First-principles data

Experimentally, YFeGe2O7 (P21/m) has a volume of 12.26 Å³/atom (diffraction). According to r2SCAN+U, YFeGe₂O₇ (C2/m) has a volume of 12.4 Å³ per atom.

At the r²SCAN level, CaBi3O(PO4)3 (P21/m) shows a volume of 14.5 Å³ per atom.